Simulation summary

At the RPBE level, delta-NaAsSe₂ shows a computed smallest direct gap of 1.36 eV. Experimentally, NaAsSe2 (gamma, monoclinic Pc) has a band gap of 1.87 eV (powder, 300 K, diffuse reflectance). At the PBE0 level, CuNb3O8 [P21/c] (on the r2SCAN structure) shows a computed smallest direct gap of 2.58 eV. Measurements on CuNb3O8 (P21/c) find a smallest direct gap of 1.45 eV (powder, optical absorption edge). According to G₀W₀@r²SCAN, plus r²SCAN's shift by spin-orbit coupling, Ga2SnGeS6 [Fdd2] (on the r2SCAN+rVV10 structure) has a computed smallest direct gap of 2.56 eV. At the r²SCAN0 level, rock-salt HoN (remark: 4f levels left out) shows a computed smallest direct gap of 2.27 eV. Experiment gives HoN (Fm-3m) a smallest direct gap of 1.48 eV (film, optical spectroscopy).